Computed values

As measured, CuTi (P4/nmm) has a volume of 14.22 Å³/atom (diffraction). At the PBE level, γ-CuTi (space group P4/nmm) shows an atomic volume of 14 Å3/atom.
According to PBE, MgCdS2 (space group P3m1) has an atomic volume of 25 Å3/atom.